Computed values

At the DFT-PBEsol level, Cr on the Li site in antifluorite Li₂O (1 out of 32) shows a calculated largest Eg near the Fermi energy of 2.691 eV and a calculated gap between the highest occupied and lowest unoccupied levels of 1.421 eV. In the lab, undoped Li2O (Fm-3m) shows a band gap of 8.0 eV (single crystal).
At the DFT-HSE06 level, Se substituting for N (next to 3 Al and 1 Ga) in In2Ga3Al2N7 [Cm] (1 in 21) shows a calculated largest Eg near the Fermi energy of 2.006 eV and a calculated gap between the highest occupied and lowest unoccupied levels of 0.000 eV.
At the DFT (LDA) level, a neutral O vacancy in LiBaOH [P4/nmm] (supercell size: 32 atoms) shows a calculated largest Eg near the Fermi energy of 1.685 eV and a calculated gap between the highest occupied and lowest unoccupied levels of 0.000 eV.
At the r²SCAN+D3(BJ)-ATM level, Ir substituting for V in HfV2O7 [Pa-3] (1 in 8) (remark: doubtful) shows a calculated largest Eg near the Fermi energy of 0.967 eV.
At the r²SCAN+D3(BJ)-ATM level, BeHgZnS₃ [Imm2] shows a calculated largest Eg near the Fermi energy of 1.740 eV and a calculated gap between the highest occupied and lowest unoccupied levels of 1.740 eV.
According to mTASK, Si on the Sn site in cubic BaSnO₃ (with 12.5% silicon) has a calculated largest Eg near the Fermi energy of 2.253 eV and a calculated gap between the highest occupied and lowest unoccupied levels of 2.253 eV. Experimentally, undoped BaSnO3 (perovskite, Pm-3m) has a band gap of 3.1 eV.
At the DFT-PBEsol level, a neutral S vacancy (site 1 of 3) in a sheet of Pt₂S₃Se (supercell size: 36 atoms) shows a calculated largest Eg near the Fermi energy of 0.711 eV and a calculated gap between the highest occupied and lowest unoccupied levels of 0.711 eV.
According to DD-RSH-CAM, SrHfO3 [R-3] has a calculated largest Eg near the Fermi energy of 7.661 eV and a calculated gap between the highest occupied and lowest unoccupied levels of 7.661 eV. In the lab, SrHfO3 (cubic perovskite, Pm-3m) shows a band gap of 6.1 eV.
According to DFT (LDA), a neutral Sc-on-Ga antisite in Sc3GaAl2N6 [P-3m1] (48-atom cell) has a calculated largest Eg near the Fermi energy of 0.695 eV and a calculated gap between the highest occupied and lowest unoccupied levels of 0.695 eV.
At the AM05 level, neutral interstitial H in CsNaPbF₆ [P312] (supercell size: 27 atoms) (remark: doubtful) shows a calculated largest Eg near the Fermi energy of 2.779 eV.
At the DFT-r2SCAN level, P on the O site (site 2 of 4) in MgZrTa₂O₈ [P2] (1 out of 16) (remark: doubtful) shows a calculated largest Eg near the Fermi energy of 0.967 eV.
According to DFT-HSE06, Zr substituting for Li in ferroelectric LiNbO3 [R3c] (1 in 8) (remark: doubtful) has a calculated largest Eg near the Fermi energy of 4.251 eV, a total spin magnetic moment of the cell of 0.250 μB and a highest spin moment of any atom of 0.050 μB. In the lab, undoped LiNbO3 (R3c) shows a band gap of 3.88 eV (UV absorption edge).
At the DFT-PBEsol level, Nb on the Y site in M'-type YTaO₄ (1 out of 4) shows a calculated largest Eg near the Fermi energy of 3.163 eV and a calculated gap between the highest occupied and lowest unoccupied levels of 0.106 eV. Measurements on YTaO4 (P2/c) find an optical gap of 5.1 eV (at an unstated temperature, from absorption and luminescence, on a powder).
According to DFT-HSE06, Ga₂AlSb₃ [Cc] has a calculated largest Eg near the Fermi energy of 1.237 eV and a calculated gap between the highest occupied and lowest unoccupied levels of 1.237 eV.
According to DFT-PBEsol, a neutral Na vacancy (4-fold site) in Na₄AuCoO₅ [Cmcm] (supercell size: 44 atoms) has a calculated largest Eg near the Fermi energy of 0.513 eV and a calculated gap between the highest occupied and lowest unoccupied levels of 0.051 eV.
According to TASK, a neutral S vacancy (next to 3 Sb and 3 Sr) in Sr3Sb2S4Te2 [R-3m] (33-atom cell) has a calculated largest Eg near the Fermi energy of 0.769 eV and a calculated gap between the highest occupied and lowest unoccupied levels of 0.769 eV.
At the SCAN+rVV10 level, Ba₃HfTi₂O₉ [P3̄m1] shows a calculated largest Eg near the Fermi energy of 2.587 eV and a calculated gap between the highest occupied and lowest unoccupied levels of 2.587 eV.
At the r²SCAN+rVV10 level, a neutral Sc antisite on the Mo site in CaSc₂MoO₆ [R3] (supercell size: 40 atoms) shows a calculated largest Eg near the Fermi energy of 2.194 eV and a calculated gap between the highest occupied and lowest unoccupied levels of 0.000 eV.
According to DFT-HSE06, an ultrathin sheet of AlBiSe has a calculated largest Eg near the Fermi energy of 1.590 eV and a calculated gap between the highest occupied and lowest unoccupied levels of 1.590 eV.
At the DFT-HSE06 level, P₂WO₈ [C2/m] shows a calculated largest Eg near the Fermi energy of 3.622 eV and a calculated gap between the highest occupied and lowest unoccupied levels of 3.622 eV.
At the DFT-HSE06 level, the neutral As self-interstitial in In₃GaAs₄ [Pm] (supercell size: 32 atoms) shows a calculated largest Eg near the Fermi energy of 0.507 eV, a calculated gap between the highest occupied and lowest unoccupied levels of 0.507 eV, a total spin magnetic moment of the cell of 1 μB and a highest spin moment of any atom of 0.279 μB. Experiment gives undoped In0.75Ga0.25As (alloy, F-43m) a band gap of 0.57 eV (12 K, band-to-band photoluminescence peak).
At the DFT-PBEsol level, As on the N site (next to 3 In, 2 Sc and 1 Y) in Y₂ScInN₄ [Pmm2] (1 out of 16) shows a calculated largest Eg near the Fermi energy of 0.241 eV and a calculated gap between the highest occupied and lowest unoccupied levels of 0.241 eV.
According to DD-PBE0, Li on the Ta site in beta-TaNO [P2₁/c] (1 out of 8) has a calculated largest Eg near the Fermi energy of 2.587 eV and a calculated gap between the highest occupied and lowest unoccupied levels of 2.587 eV. Experiment gives undoped TaNO (P21/c) a band gap of 2.4 eV (powder, metal-loaded photocatalyst).
According to DSH, BiBO₃ [P2₁/c] has a calculated largest Eg near the Fermi energy of 5.384 eV and a calculated gap between the highest occupied and lowest unoccupied levels of 5.384 eV.
According to DFT-PBEsol, Cd on the Zn site in a sheet of ZnMoO₄ (1 out of 6) has a calculated largest Eg near the Fermi energy of 2.957 eV and a calculated gap between the highest occupied and lowest unoccupied levels of 2.957 eV.
At the DFT-HSE06 level, an ultrathin sheet of Mo₂SSeTe₂ shows a calculated largest Eg near the Fermi energy of 1.746 eV and a calculated gap between the highest occupied and lowest unoccupied levels of 1.746 eV.
According to DD-r²SCANH, Sb on the As site in Ga₂AlPAs₂ [Cm] (1 out of 10) has a calculated largest Eg near the Fermi energy of 2.043 eV and a calculated gap between the highest occupied and lowest unoccupied levels of 2.043 eV.
According to DFT-HSE06, Sb substituting for Se (site 3 of 8) in HgZn7Se8 [Pm] (1 in 16) (remark: doubtful: a missing or small moment may come from starting with too little spin, or none) has a calculated largest Eg near the Fermi energy of 0.838 eV, a total spin magnetic moment of the cell of 0.000 μB and a highest spin moment of any atom of 0.000 μB.
At the DFT-HSE06 level, Si on the Al site (site 2 of 3) in In₄Al₃P₃As₄ [Cm] (1 out of 9) (remark: doubtful) shows a calculated largest Eg near the Fermi energy of 0.591 eV.
According to DFT-r2SCAN, Li on the vanadium site in scheelite-type YVO₄ (1 out of 8) has a calculated largest Eg near the Fermi energy of 1.482 eV and a calculated gap between the highest occupied and lowest unoccupied levels of 1.482 eV. In experiments on undoped YVO4 (I41/amd), the band gap is 3.78 eV (optical absorption).
According to DFT-HSE06, Ni on the Ge site in phenacite-type Ge₃N₄ (with 4.17% nickel) (remark: doubtful) has a calculated largest Eg near the Fermi energy of 1.113 eV.
According to DFT-r2SCAN, Pb₅S₄Te [Immm] has a calculated largest Eg near the Fermi energy of 0.469 eV and a calculated gap between the highest occupied and lowest unoccupied levels of 0.469 eV.